formula  symmetry  system  functional  remark  result  experiment
CuZr8  I4/mmm, no. 139  (001) surface, t_film = 8.4 Å  r2SCAN+D3(BJ)  -  surface energy per unit area 1.8 J m-2  -
Sr2AlO4  I4/mmm  (001) surface, 12.4 Å film  HISS  -  WF 5.1 eV  -
Ti2ZnAl2Ga  P2/m  -  r2SCAN+D3(BJ)-ATM  -  calculated band gap 0.0 eV  -
Ba2Cd  I4/mmm, no. 139  -  HSE06  -  electronic density of states near the Fermi level (within about 0.4 eV) 0.869 states/eV per atom  -
half-Heusler MgPdSb  F-43m, no. 216  -  WC  -  electronic density of states near the Fermi level (within about 0.4 eV) 0.403 states/eV per atom  -
Ba2ZrSnO6  I4/mmm  F substituting for O, 1 in 18  SevenNet-0 (machine-learned potential)  -  energy of substitution -0.3 eV  -
C4Ta4Ti3V  P3m1, no. 156  -  HSE06  -  electronic density of states near the Fermi level (within about 0.4 eV) 0.431 states/eV per atom  -
TaP (tantalum monophosphide)  I41md, no. 109  substitutional Mo on the Ta site, 1 in every 18 substituted  r2SCAN  doubtful: the k-mesh, or the interpolation on it, may be too coarse  cell parameter along the c axis 11.40 Å  -
Sc7NiBr12  R-3  neutral Br vacancy (site 2 of 2), 40-atom cell, from the pure elements  r2SCAN  -  E_form 3.9 eV  -
ZrZn  Pm-3m  Ga substituting for Zn, 1 in 16  PBEsol  -  electronic density of states near the Fermi level (within about 0.4 eV) 0.538 states/eV per atom  -
BeCN2  I-4m2  Ge substituting for C, 1 in 9  LAK  -  calculated largest spacing between adjacent energy levels near the Fermi level 3.232 eV; calculated E_LUMO − E_HOMO 3.232 eV  -
LiC12  P6/mmm  -  r2SCAN+D3(BJ)  -  a-axis length 4.277 Å; cell parameter along the c axis 6.954 Å; ρ 2.277 g/cm³; average nearest-neighbor distance 1.495 Å; mean interlayer spacing ⟨d⟩ 6.954 Å  a = 4.29, c = 7.02 Å (in situ neutron powder diffraction)
Pt7Sc4Zn  P1, no. 1  dopants close together  PBEsol  doubtful  binding energy Eb of the defect pair (negative for attraction) 0.475 eV  -
Ag2Au8InSn  C2/m, no. 12  -  WC  -  calculated band gap 0.0 eV  -
GdGe2Pd2  Fmmm, no. 69  -  r2SCAN  -  average volume per atom 18 Å³/atom  -
Mo9W  P4/mmm, no. 123  -  PBEsol  -  average volume per atom 15 Å³/atom  -
AsBiHf4P2  P-6m2, no. 187  -  LDA  -  electronic density of states near the Fermi level (within about 0.4 eV) 0.290 states/eV per atom  -
In4Ga2PAs5  P1  Ti substituting for In (site 1 of 4), 1 in 12  LDA  doubtful: the moment doesn't fit the electron count, so bands are partly filled on this k-mesh  total magnetization of the cell 0.889 μB; max. atomic spin moment ms 0.880 μB  -
Au2GaMn  Fm-3m, no. 225  -  PBEsol  -  average volume per atom 16 Å³/atom  -
Al2AsIn2Sb3  Cm, no. 8  substitutional P on the As site (next to 3 Al and 1 In), 1 in every 6 substituted  mBEEF  doubtful: it includes the strain energy of another functional's geometry  energy of substitution 0.2 eV  -
CrB-type GaLa  Cmcm, no. 63  (100) surface, t_film = 8.9 Å  PET-MAD-S 1.6 (machine-learned potential)  -  surface energy per unit area 1.1 J m-2  -
AgW6  R-3, no. 148  -  r2SCAN  -  enthalpy of formation 0.3 eV/atom  -
CrO2Sn  P63/mmc, no. 194  substitutional Sb on the Sn site, 1 in every 8 substituted  r2SCAN  -  a-axis length 3.064 Å; cell parameter along the c axis 13.09 Å; mean distance between the dopant and its 2 nearest neighbours 2.268 Å; relative change in volume per atom 0.399 %  -
Cs4HgP2  R-3m, no. 166  neutral Hg antisite on the P site, calculated in a cell of 28 atoms  HSE06  -  calculated largest spacing between adjacent energy levels near the Fermi level 0.469 eV; total magnetization of the cell 1 μB; max. atomic spin moment ms 0.071 μB  -